r²SCAN run on CInNTi in R3m, No. 160 (remark: doubtful: it includes the strain energy of another functional's geometry) finished: formation energy per atom = -0.3 eV per atom
GGA-PBEsol run on ordered TaAs0.5P0.5 in P-6m2, No. 187 finished: elastic stiffness coefficient c33 = 414.3 GPa, elastic stiffness coefficient c44 = 204.4 GPa, direction-averaged Drude plasma frequency = 1.972 eV, intraband plasma frequency ω_p (E ∥ ab) = 1.688 eV, intraband plasma frequency ω_p (E ∥ c) = 2.442 eV, (ρλ)_avg over directions = 55.97 10⁻¹⁶ Ω m²
MACE-MPA-0 (machine-learned potential) run on AlGaN5Sc3 in R3m, No. 160 (remark: without LO-TO splitting) finished: ω_max(Γ) = 662 cm^-1
GGA-PBEsol run on MgO6Si2Zn in C2/c, No. 15 finished: mean bond length between the Mg site and its 8 nearest neighbours = 2.480 Å
GGA-PBEsol run on MnP-type NiSi in Pnma, -0.8% biaxial strain in the (010) plane finished: a-axis lattice constant = 5.076 Å, b-axis lattice constant = 3.387 Å, unit-cell parameter c = 5.462 Å, mass per unit volume = 6.138 g/cm^3, ⟨d_NN⟩ = 2.262 Å, minimum first-shell distance around Ni = 2.262 Å [experimental value: NiSi (Pnma): a = 5.18, b = 3.34, c = 5.62 Å (diffraction, on the paper's own axes); unstrained NiSi (orthorhombic, Pnma): density = 5.97 g/cm³ (calculated from X-ray lattice constants)]
GGA-PBEsol run on ordered Sn0.0625Si0.4375Ge0.5 in Pm, No. 6, biaxially strained by -2% in the (100) plane finished: strain energy = 9.056 meV/atom, average in-plane stress (tensile positive) = -3.216 GPa
r²SCAN run on CdMg5O6 in Cmmm, No. 65, P = 5 GPa finished: cell volume per atom = 10 A^3/atom
GGA-PBEsol run on BN in Fmm2, No. 42, [010] axis strained uniaxially by -3% finished: harmonic mean of the directional hole effective masses = 0.923 m₀
non-SCC DFTB (tight binding) run on O2Si in P1, No. 1, biaxially strained by -2% in the (001) plane finished: strain energy = 2.221 meV/atom, average in-plane stress (tensile positive) = -1.094 GPa
GGA-PBE run on SrZrNi2Sb2 in R3m finished: mass per unit volume = 6.630 g/cm^3, ⟨d_NN⟩ = 2.632 Å, a-axis lattice constant = 4.394 Å, first-shell ⟨d⟩ at the Zr site = 2.398 Å
GGA-PBE run on Hg3SSeTe in P3m1, No. 156, biaxially strained by -0.8% in the (0001) plane finished: cell volume per atom = 31 A^3/atom
GGA-PBE run on N2TiW in P-6m2, No. 187 finished: cell volume per atom = 10 A^3/atom
GGA-PBEsol run on BaPbZr2S6 in P4/mmm finished: average electron effective mass = 0.23 m₀
r²SCAN run on MgZnO2 in Fd-3m (remark: doubtful: it includes the strain energy of another functional's geometry) finished: energy per atom referenced to the R-3m atomic arrangement = -0.024 meV/atom
AM05 run on ordered NaBa1.5Sr1.5 in R3m, No. 160 finished: formation energy per atom = 0.0 eV per atom
MACE-MPA-0 (machine-learned potential) run on Zr4Ti2NbN7 in R-3m, -0.5% biaxial strain in the (0001) plane finished: cell volume per atom = 11 A^3/atom
PET-OMat-S (machine-learned potential) run on AlN2W in Imm2, No. 44 finished: lowest zone-center optical phonon frequency (negative if imaginary) = 196.9 cm^-1
r²SCAN run on NbSeTe, 2D sheet (remark: doubtful) finished: electron work function = 5.2 eV
GGA-PBEsol run on Ba2Ti2Fe2As4O in I4/mmm finished: near-Fermi-level density of states (DOS, window half-width ≈ 0.4 eV) = 0.659 states/eV per atom
revPBE run on Al4Mo2NiRh in R-3m, No. 166, P = 4 GPa finished: near-Fermi-level density of states (DOS, window half-width ≈ 0.2 eV) = 1.099 states/eV per atom
SevenNet-l3i5 (machine-learned potential) run on HfSi8TaTi6 in Pmm2, No. 25 finished: lowest zone-center optical phonon frequency (negative if imaginary) = -63.52 cm^-1
GGA-PBE run on Ag2AlGaSe4 in I-42m finished: energy per atom referenced to the I-4 atomic arrangement = 33.31 meV/atom
mBJ run on perovskite GeMgO3, [001] axis strained uniaxially by -1.5% finished: calculated energy band gap = 4.8 eV [experimental value: unstrained GeMgO3 (Pbca): optical gap = 5.68 eV (polycrystal, 295 K, diffuse reflectance)]
GGA-PBEsol run on GeS2 in P6222 finished: average electron effective mass = 0.17 m₀